Computed values

AlBaGeH in P3m1, temperature: 300, bands: hse06, carriers: holes, doping: 19 / strained cells' stresses (r2SCAN) / longitudinal modulus, as AMSET was given it: 105 GPa
TeO2 in Fdd2 / DFT (r2SCAN) / density: 5.53 g/cm³ / energy above competing phases: 14 meV/atom / cohesive energy: 3.69 eV/atom [lab value: TeO2 (P41212): cohesive energy 241.8 kcal/mol; TeO2 (paratellurite, P41212): density 5.99 g/cm³ (298 K)]
LaLiGe2 in Pnma / r2SCAN+rVV10 / calculated band gap: 0.00 eV
YCI in C2/m / r2SCAN+rVV10, for the best-conducting or the mean polarisation / energy of the lowest plasmon for the best-conducting or the mean polarisation: 2.29 eV
RhLi3 in Fm-3m / DFT (r2SCAN) / density: 3.84 g/cm³ / energy above competing phases: 94 meV/atom / states at Fermi level: 0.22 per eV per atom
Li3Al2Nb3O12 in R3 / hybrid DFT (HSE06) / calculated band gap: 4.70 eV
NiAs-type scandium monotelluride / DFT (r2SCAN) / spin polarisation of the current, negative for the minority spin: 0.0 % / lowest plasma frequency of any direction: 2.66 eV / highest plasma frequency of any direction: 3.80 eV / resistivity times mean free path: 20.2 10⁻¹⁶ Ω m² / resistivity times mean free path, along the best axis: 13.5 10⁻¹⁶ Ω m² / resistivity times mean free path, along the worst axis: 26.8 10⁻¹⁶ Ω m²
GaCsOBr2 in P-4 / hybrid DFT (HSE06) / calculated band gap: 4.86 eV
AgK2AsCl6 in Fm-3m / r2SCAN+rVV10, averaged at 300 K / mean hole mass: 0.38 mₑ
Ti6CuGe in Pm-3 / DFT (r2SCAN) / density: 5.63 g/cm³ / energy above competing phases: 39 meV/atom / cohesive energy: 4.74 eV/atom / states at Fermi level: 0.59 per eV per atom
SrSnC2O6 in R3m / hybrid DFT (HSE06) / calculated band gap: 3.74 eV
ZrBeSi in P63/mmc / DFT (r2SCAN) / phonon-limited resistivity at 300 K along the best direction in r2SCAN: 13.72 μΩ cm / ratio of the highest to the lowest resistivity by direction in r2SCAN: 1.09 / phonon-limited resistivity at 77 K by Ziman's formula in r2SCAN: 1.23 μΩ cm / rise of the phonon-limited resistivity with temperature at 300 K: 0.436 % per K / Drude lifetime of the electrons at 300 K in r2SCAN: 49.5 fs / plasma energy in r2SCAN: 2.61 eV
Sr(IO3)2·H2O in C2/c / DFT (r2SCAN) / energy of formation: -1.11 eV per atom [lab value: Sr(IO3)2(H2O)1 (phase not stated): formation enthalpy -1310.4 kJ/mol (298 K)]
MgTiO5PF in P212121, compare: mixture / DFT-LDA / volume in LDA: 10.29 Å³ per atom / formation energy in LDA: -3.095 eV per atom
NaBO2 in Pnma / hybrid DFT (HSE06) / calculated band gap: 6.05 eV
MgIn2Te4 in I-42m / rev-vdW-DF2 / energy of formation: -0.45 eV per atom
PaIr2P2 in P-3m1 / DFT (r2SCAN) / volume: 17.3 Å³ per atom
HgBaGeSe4 in Ama2 / r2SCAN+rVV10 / energy of formation: -0.95 eV per atom
Ti3Mg2B2O4 in R-3m / hybrid DFT (HSE06) / energy of formation: -2.22 eV per atom
MnCo2NiO6 in R3 / r2SCAN+U / net moment: 0.00 μB per atom
CaMg2Au in Pnma / r2SCAN, for the best-conducting or the mean polarisation (remark: above a zero of ε1 at 4.70 eV that is too damped to count) / energy of the lowest plasmon for the best-conducting or the mean polarisation: 10.27 eV
BaGeSe3 in Cmc21 / hybrid DFT (HSE06) / calculated band gap: 1.93 eV
RbSrBeF5 in P3m1 / r2SCAN, of the electrons alone, at long wavelengths / refractive index: 1.451 / birefringence: 0.011
MoRu2Pd2Be3 in P4/mmm / DFT (r2SCAN) / calculated band gap: 0.00 eV
Ba2As in P-3m1 / DFT (r2SCAN) / density: 3.58 g/cm³ / cohesive energy: 3.41 eV/atom / states at Fermi level: 0.474 per eV per atom
scheelite-type YVO4 in I41/a / DFT (r2SCAN) / static permittivity: 15.6 [lab value: YVO4 (I41/amd): static permittivity 9.9 (polycrystal, microwave dielectric measurement)]
SbOCl in Pnma / r2SCAN+D4 / density: 4.31 g/cm³ [lab value: SbOCl (P21/c): density 4.31 g/cm³]
CaMg(PO4)F in C2/c / DFT (r2SCAN) / energy of formation: -3.23 eV per atom
ThC2N4 in I4/mcm / r2SCAN+rVV10 / lowest optical vibration at Γ: 96 cm⁻¹ / highest vibration at Γ, with the longitudinal shift: 2257 cm⁻¹
Rb2CaSnF6 in R-3 / DFT (r2SCAN) (remark: without LO-TO splitting) / top optical phonon: 434 cm⁻¹
Ba3ZnNb2O9 in P-3m1 / hybrid DFT (HSE06) / calculated least direct gap: 4.57 eV
Al4Ti3Li in P4/mmm / DFT (PBEsol) / net moment: 0.00 μB per atom